Computed values

MoNi5 (space group F-43m), Re_{Mo}, 1 in every 4 substituted by PBEsol => a 6.446 angstrom, average bond length at the dopant site (16 nearest neighbors) 2.691 angstrom, change in cell volume per atom -0.324 %
rhombohedral perovskite LaCuO3, Mg_{La}, 25% Mg-doped by r2SCAN => a 5.386 angstrom, cell length c 13.20 angstrom, average bond length at the dopant site (9 nearest neighbors) 2.491 angstrom, change in cell volume per atom -3.476 %
Ba2HfFeO6 (space group Fm-3m) by r2SCAN => a 8.108 angstrom
NiAg2Cu5 (space group Cm) by r2SCAN => a 4.593 angstrom, b lattice parameter 2.658 angstrom, cell length c 16.98 angstrom, ρ 9.528 g/cc, ⟨dNN⟩ 2.551 angstrom, mean separation ⟨d⟩ between nickel and its 12 closest neighbors 2.618 angstrom
Sc4SiTe3 (space group P2/c) by r2SCAN => a 7.145 angstrom, b lattice parameter 8.233 angstrom, cell length c 7.040 angstrom
1T-VSe2 by rVV10 => a 3.416 angstrom, cell length c 6.176 angstrom [experiment: a = 3.355, c = 6.134 Å (CdI2 type)]
CaLa2Cu3 (space group P4/mmm) by r2SCAN => a 3.605 angstrom, cell length c 10.92 angstrom, ρ 5.951 g/cc, ⟨dNN⟩ 3.110 angstrom, minimum atomic pair distance r_min 3.087 angstrom
Bi2Sb4Se4Te5 (space group P1) by r2SCAN+D3(BJ) => a 4.210 angstrom, b lattice parameter 10.42 angstrom, cell length c 11.13 angstrom
Co2ZnSi (space group Fm-3m) by r2SCAN => a 5.560 angstrom, ρ 8.168 g/cc, ⟨dNN⟩ 2.407 angstrom, minimum atomic pair distance r_min 2.407 angstrom
HfPtS2Se2 (space group P3m1), As_{Se} (next to 3 Pt), 1 in every 8 substituted by r2SCAN+D3(BJ) => a 3.671 angstrom, cell length c 11.17 angstrom, average bond length at the dopant site (3 nearest neighbors) 2.445 angstrom, change in cell volume per atom -1.036 %
Sn5Ge5Si2 (space group Pm), C substituting for Ge (next to 2 Ge and 2 Sn), 1 in 10 by r2SCAN => a 7.278 angstrom, b lattice parameter 4.196 angstrom, cell length c 10.26 angstrom, average bond length at the dopant site (4 nearest neighbors) 2.271 angstrom, change in cell volume per atom -4.111 %
CsYMnBr6 (space group P312) by r2SCAN => a 7.104 angstrom, cell length c 8.208 angstrom
SrNbNO2 (space group P4mm), Ba_{Sr}, 1 in every 8 substituted by r2SCAN => a 3.949 angstrom, cell length c 4.527 angstrom, average bond length at the dopant site (8 nearest neighbors) 2.835 angstrom, change in cell volume per atom 0.563 %
Pd6NiCu (space group P4/mmm), Fe_{Ni}, 1 in every 4 substituted by r2SCAN => a 3.842 angstrom, cell length c 7.660 angstrom, average bond length at the dopant site (12 nearest neighbors) 2.706 angstrom, change in cell volume per atom 0.318 %
WMoS2Se2 (space group Pmn21), vanadium dopant on a W site, 1 in every 4 substituted by r2SCAN+rVV10 => a 3.245 angstrom, b lattice parameter 12.76 angstrom, cell length c 5.610 angstrom, average bond length at the dopant site (6 nearest neighbors) 2.419 angstrom, change in cell volume per atom -0.876 %
AgSnBi (space group F-43m), Mg substituting for Ag, 1 in 8 by r2SCAN => a 6.927 angstrom, average bond length at the dopant site (8 nearest neighbors) 3.045 angstrom, change in cell volume per atom 0.996 %
Ti6Pb2O (space group P-3m1), Ge substituting for Pb, 1 in 6 by PBEsol => a 5.889 angstrom, cell length c 4.734 angstrom, average bond length at the dopant site (12 nearest neighbors) 2.857 angstrom, change in cell volume per atom -2.089 %
Co4N (space group Pm-3m), Sb_{Co} (12-fold site), 1 in every 28 substituted by r2SCAN => a 3.728 angstrom, average bond length at the dopant site (12 nearest neighbors) 2.685 angstrom, change in cell volume per atom 1.879 %
Ir3Sn4 (space group P-1) by PBEsol => a 4.166 angstrom, b lattice parameter 5.553 angstrom, cell length c 6.581 angstrom, ρ 12.58 g/cc, ⟨dNN⟩ 2.663 angstrom, mean separation ⟨d⟩ between iridium and its 8 closest neighbors 2.750 angstrom
AgBC4N4 (space group P-43m), Al substituting for B, 1 in 4 by r2SCAN => a 5.847 angstrom, average bond length at the dopant site (4 nearest neighbors) 1.956 angstrom, change in cell volume per atom 5.468 %
SrSn3 (space group R-3m), Zr_{Sr} (site 1 of 2), 1 in every 8 substituted by PBEsol => a 6.770 angstrom, cell length c 32.87 angstrom, average bond length at the dopant site (12 nearest neighbors) 3.310 angstrom, change in cell volume per atom -2.662 %
1T-TiSe2 (space group P-3m1), Hf substituting for Ti, 25% Hf by r2SCAN+D3(BJ) => a 3.595 angstrom, cell length c 6.083 angstrom, average bond length at the dopant site (6 nearest neighbors) 2.632 angstrom, change in cell volume per atom 4.196 %
NbWV2S8 (space group Imm2) by r2SCAN+D3(BJ) => a 3.216 angstrom, b lattice parameter 24.18 angstrom, cell length c 5.578 angstrom
Mo10Si5P (space group C2) by r2SCAN => a 10.79 angstrom, b lattice parameter 9.618 angstrom, cell length c 4.885 angstrom
MgCN2 (space group I-42d) by HSE06 => a 9.038 angstrom, cell length c 5.505 angstrom, ρ 1.900 g/cc, ⟨dNN⟩ 1.426 angstrom, minimum atomic pair distance r_min 1.219 angstrom
GaBiTe2 (space group R-3m) by r2SCAN => a 4.462 angstrom, cell length c 22.00 angstrom
Mg2Si2P3As (space group C2), S_{P} (site 1 of 2), 16.7% S-doped by r2SCAN => a 12.28 angstrom, b lattice parameter 5.645 angstrom, cell length c 5.769 angstrom, average bond length at the dopant site (4 nearest neighbors) 2.482 angstrom, change in cell volume per atom 1.115 %
LaCoIn5 (space group P4/mmm) by r2SCAN => a 4.634 angstrom, cell length c 7.637 angstrom [experiment: a = 4.639, c = 7.615 Å]
CrMoF6 (space group R-3), Bi_{Mo}, 1 in every 4 substituted by HSE06 => a 5.268 angstrom, cell length c 13.94 angstrom, average bond length at the dopant site (6 nearest neighbors) 2.237 angstrom, change in cell volume per atom 4.060 %
InVO4-V, Cd_{V}, 1 in every 4 substituted by r2SCAN => a 4.840 angstrom, b lattice parameter 5.667 angstrom, cell length c 5.106 angstrom, average bond length at the dopant site (6 nearest neighbors) 2.195 angstrom, change in cell volume per atom 5.722 %
Mg2Ir5GaB2 (space group P4/mbm), In_{Ga}, 1 in every 4 substituted by r2SCAN => a 9.454 angstrom, cell length c 2.938 angstrom, average bond length at the dopant site (8 nearest neighbors) 2.666 angstrom, change in cell volume per atom 1.592 %
Al3AsSb2 (space group Pm) by r2SCAN => a 7.368 angstrom, b lattice parameter 4.251 angstrom, cell length c 10.40 angstrom